TaRhNi (P63/mmc) was studied in LDA+SOC, where its computed band-gap energy equals 0.00 eV. Within hybrid DFT (HSE06), In4AsPSb2 (I-4) (+1% uniaxial strain along [001]) is found to have a computed band-gap energy of 0.51 eV. Within hybrid DFT (HSE06), SrGaSb (P3m1, no. 156) is found to have a computed band-gap energy of 0.32 eV. Within HISS, MgCdSi2P4 (I-4, no. 82) is found to have a computed band-gap energy of 2.39 eV. Within HSE06+D3(BJ), Zr2Pt2Se7Te (P3m1, no. 156) (+1.5% uniaxial strain along [1-100], other dimensions held) is found to have a computed band-gap energy of 0.00 eV. Rb2Ag2TiSe4 (C222, no. 21) was studied in DFT (r2SCAN), where its computed band-gap energy equals 1.62 eV. Within optB88-vdW, HgZn2TeSe2 (Imm2, no. 44) is found to have a computed band-gap energy of 0.00 eV. Within HSE06+D3(BJ), TiS2 (P63mc, no. 186) (+2.4% biaxial strain in the (0001) plane, other dimensions held) is found to have a computed band-gap energy of 0.81 eV. Experiment gives TiS2 (P-3m1) a band gap of 0.3 eV (give or take 0.1, an indirect gap, at an unstated temperature, by angle-resolved photoemission, on a nearly stoichiometric sample). Within hybrid DFT (HSE06), MgYZn2Al (I-4m2, no. 119) (on the lattice of MgYZn2In) is found to have a computed band-gap energy of 0.00 eV. ZnCd2Se3 (P3m1, no. 156) (-1% uniaxial strain along [0001]) was studied in DFT (PBEsol), where its computed band-gap energy equals 0.58 eV. As measured, unstrained ZnCd2Se3 (alloy, P63mc) has a band gap of 1.99 eV (295 K, photoluminescence). CaRhN (P4/mmm, no. 123) was studied in DFT (LDA), where its computed band-gap energy equals 0.00 eV. chalcopyrite CuGaTe2 (+1% uniaxial strain along [100]) was studied in optB88-vdW+U, where its computed band-gap energy equals 0.54 eV. Measurements on unstrained CuGaTe2 (I-42d) find a band gap of 1.2 eV. Within DFT (r2SCAN), alpha-V2O5 (Pmmn, no. 59) (+2.25% shear strain between [010] and [100]) (remark: doubtful: two programs disagree under PBEsol) is found to have a computed band-gap energy of 2.20 eV. As measured, unstrained V2O5 (Pmmn) has a band gap of 2.4 eV. SrTiO3 (R-3, no. 148) (+3% biaxial strain in the (10-10) plane, other dimensions held) was studied in HISS, where its computed band-gap energy equals 6.00 eV. When SrTiO3 (perovskite) is measured, the band gap is 3.2 eV (n-type anode, band-gap light photon energy). FrAgCu2Se2 (C2/m, no. 12) was studied in DFT (r2SCAN), where its computed band-gap energy equals 1.86 eV. Mg2NiO3 (P-3m1) was studied in hybrid DFT (HSE06), where its computed band-gap energy equals 5.08 eV. Ba2Al4Si3Sn (P-4m2, no. 115) was studied in hybrid DFT (HSE06), where its computed band-gap energy equals 0.00 eV. Within DFT (r2SCAN), Ba2MgF6 (I4/mmm) (+1.5% biaxial strain in the (001) plane) is found to have a computed band-gap energy of 7.80 eV. Within DFT (LDA), Heusler FeCo2In is found to have a computed band-gap energy of 0.00 eV. Within HISS, B2 CoAl (Pm-3m) (+3.6% shear strain between [110] and [001]) is found to have a computed band-gap energy of 0.00 eV. In the lab, unstrained CoAl (Pm-3m) shows a band gap of 0 eV (metallic, no gap). Within hybrid DFT (HSE06), Be3CdS3Se (R3m, no. 160) is found to have a computed band-gap energy of 1.79 eV. Within B1WC, CsKAsH (P3m1, no. 156) (on the lattice of CsKPH) is found to have a computed band-gap energy of 1.78 eV. Within DFT (PBEsol), Nb3CuAu2Zn6 (Cmmm) (-1.2% uniaxial strain along [010]) is found to have a computed band-gap energy of 0.00 eV. Within evGW0@r²SCAN, ScIn3GaN5 (R3m) is found to have a computed band-gap energy of 1.07 eV.